- Ge2SiH [R-3m]: HSE06 calculated band gap 1.47 eV
- kotulskite (PdTe) [P63/mmc]: rev-vdW-DF2 calculated band gap 0.00 eV; vs expt.: band gap = 0 eV (NiAs type, a metal, no gap)
- Cs2Rb2MoO5 [C2]: an optimally tuned hybrid with spin-orbit coupling calculated band gap 5.14 eV
- SrBiAlO4 [Cm]: an optimally tuned hybrid with spin-orbit coupling calculated band gap 4.02 eV
- Hg2GeTe4 [I-4]: HSE06 calculated band gap 0.79 eV; vs expt.: band gap = 0.4 eV (polycrystal, Goldsmid-Sharp estimate from the measured Seebeck maximum)
- CsKTlAsS3 [P1]: DD-r²SCANH with spin-orbit coupling calculated band gap 3.47 eV
- Sr3PbSe3S [Pm-3m]: HSE06 calculated band gap 1.75 eV
- CsCdBi [P63/mmc]: HSE06 calculated band gap 0.00 eV
- Li2NbS3 [P-1]: r2SCAN calculated band gap 0.47 eV
- Ca(OH)F [P21/m]: PBE0 calculated band gap 7.34 eV
- Hf2ON2 [Ibca]: r2SCAN calculated band gap 2.38 eV
- Na11Li2Bi [P4/mmm]: r2SCAN calculated band gap 0.00 eV
- Pb3Te2I2 [C2/m]: HSE06 calculated band gap 1.65 eV
- TiMo5P2 [I222]: r2SCAN calculated band gap 0.00 eV
- KBiP2Se6 [P21]: HSE06 calculated band gap 2.51 eV
- Ti6Re [R-3]: r2SCAN calculated band gap 0.00 eV
- half-Heusler NaMgP [F-43m]: r²SCAN+rVV10 calculated band gap 2.08 eV
- WMn2P12 [C2/c]: HSE06 calculated band gap 0.54 eV
- berlinite (aluminum orthophosphate): r2SCAN calculated band gap 6.53 eV; vs expt.: AlPO4 (phase not stated): optical gap = 8.1 eV
- Li2S [Pnma]: HSE06 calculated band gap 4.92 eV
- NiP8 [C2/m]: r2SCAN calculated band gap 0.00 eV
- KAl(CN2)2 [I41/acd]: HSE06 calculated band gap 5.46 eV
- RhIrSi2 [P21/m]: r2SCAN calculated band gap 0.00 eV
- RbNa(BF4)F [P3m1]: PBEsol calculated band gap 5.76 eV